α-GeTe [R3m], +3% biaxial strain in the (0001) plane; PBEsol; unit-cell parameter a 4.287 angstrom; c 10.18 angstrom; crystal density 6.153 g/cm³; average nearest-neighbor distance 2.878 angstrom; shortest bond length from Ge to its first coordination sphere 2.878 angstrom; longest Ge bond length in the first coordination shell 3.136 angstrom [experimental value: unstrained GeTe (R3m): density = 6.19 g/cm³ (298 K); unstrained GeTe (rhombohedral, R3m): a = 4.17, c = 10.66 Å]
LuSi₂TaO₈ [I4̄m2]; LDA; elastic tensor component C33 514.1 GPa; elastic tensor component C44 103.8 GPa; Poisson's ratio (Hill) 0.303; aggregate compressional wave velocity VP 7.378 km s⁻¹; polycrystalline transverse sound velocity 3.925 km s⁻¹; ΘD (elastic) 594.2 K
ZnSnO₂ [P4mm], at 2 GPa; LDA; mean atomic volume 14.8 Å³ per atom
CsCNS [Pnma], +0.5% biaxial strain in the (001) plane; HSE06@PBE; theoretical lowest direct bandgap 5.392 eV
Au₂O₃ [Fdd2], at 2 GPa; HSE06@PBE; theoretical lowest direct bandgap 2.837 eV
PbRuO₃ [I4/mcm]; MACE-MPA-0 (machine-learned potential); mean atomic volume 12.8 Å³ per atom
MgZnSi [P-6m2]; PBE; electronic density of states near the Fermi level (within about 0.2 eV) 0.261 states/eV per atom
GaTe, two-dimensional (2D) nanosheet; PBEsol+D3; mh* (harmonic average over directions) 0.322 m_0
GaAl₃N₄ [Cm], -0.75% biaxial strain in the (001) plane; HSE06@PBE; theoretical Eg 4.93 eV [experimental value: Al0.75Ga0.25N (alloy, wurtzite, P63mc): band gap = 5.25 eV (film, 300 K, deep-UV photoluminescence)]
Ta₂NbPN₂ [Pm]; PBEsol; formation enthalpy -0.98 eV atom⁻¹
W₃MoS₃Se₅ [P3m1], -3% uniaxial strain along [11-20], other dimensions held; HSE06@PBE; theoretical Eg 0.81 eV
NaCl-type BaS; PBEsol; mean atomic volume 32.2 Å³ per atom [experimental value: volume = 32.58 Å³/atom (diffraction)]
Pb₃ZrNb₂O₉ [P4mm], +0.8% uniaxial strain along [001]; MACE-MPA-0 (machine-learned potential); strain energy per atom 0.343 meV per atom; applied uniaxial stress (σ > 0 for tension) 0.918 GPa
CrMnPAs [P3m1]; PBEsol; theoretical Eg 0.00 eV
AlB2-type MgB₂, +4.5% uniaxial strain along [1-100]; r2SCAN; theoretical Eg 0.00 eV [experimental value: unstrained MgB2 (P6/mmm): band gap = 0 eV (a metal, no gap)]
ZrTe₂ [P3̄m1]; PBE+D3(BJ); mean atomic volume 28.3 Å³ per atom
defect chalcopyrite ZnGa₂Se₄; PBEsol; mh* (harmonic average over directions) 0.264 m_0
18R-ZnS [R3m], +1% uniaxial strain along [0001]; mBJ; me* 0.27 m_0 [experimental value: unstrained ZnS (F-43m): electron mass = 0.2 m_e (infrared cyclotron resonance in pulsed fields)]
TaNbSi₄ [P2]; MACE-MPA-0 (machine-learned potential); formation enthalpy -0.52 eV atom⁻¹
La₃PbC [Pm3̄m]; PET-MAD-S 1.6 (machine-learned potential); mean atomic volume 28.2 Å³ per atom
Pt₄SiGe₃ [Pm], +0.5% biaxial strain in the (010) plane; PW91; electronic density of states near the Fermi level (within about 0.2 eV) 0.244 states/eV per atom
CuTaS3 [Amm2]; PBEsol; electronic density of states near the Fermi level (within about 0.2 eV) 0.410 states/eV per atom
h-TiAl₂, +1.5% uniaxial strain along [001]; PBE; electronic density of states near the Fermi level (within about 0.2 eV) 0.440 states/eV per atom; strain energy per atom 1.684 meV per atom; applied uniaxial stress (σ > 0 for tension) 2.263 GPa
KBiPb₂O₆ [I4̄2m]; HSEsol; theoretical Eg 1.68 eV
FeRhGe [P-62m], +4.5% shear strain between [11-20] and [1-100]; PBEsol; average nearest-neighbor distance 2.450 angstrom; shortest bond length from Ge to its first coordination sphere 2.380 angstrom; longest Ge bond length in the first coordination shell 2.664 angstrom
ScGaN₂ [R3̄m]; r²SCAN+rVV10; ΘD (elastic) 688.1 K
HfZrS₂Se₂, two-dimensional (2D) nanosheet, +1% biaxial strain in its plane; PET-OMat-S+D3(BJ) (machine-learned potential) (remark: without LO-TO splitting); top zone-centre optical mode 301 cm-1
LuAu₂In [Fm3̄m]; PBE+SOC; electronic density of states near the Fermi level (within about 0.2 eV) 0.386 states/eV per atom; avg. Fermi velocity vF 8.775 10⁵ m/s
Mn2Sb2Ga2O9 [Pbam]; PBE+U; unit-cell parameter a 8.247 angstrom; lattice parameter b 8.653 angstrom; c 5.882 angstrom
RhPt [R3̄m]; PBEsol; electronic density of states near the Fermi level (within about 0.2 eV) 1.684 states/eV per atom; avg. Fermi velocity vF 4.353 10⁵ m/s
InGa₃N₄ [Cm], +3% biaxial strain in the (100) plane, other dimensions held; PET-OMAD-S+D3(BJ) (machine-learned potential); strain energy per atom 26.55 meV per atom; average in-plane stress (tensile positive) 10.85 GPa
HfSe [P-6m2], on the lattice of HfS; r2SCAN; average nearest-neighbor distance 2.600 angstrom; avg. NN distance at the Se site (6 neighbors) 2.600 angstrom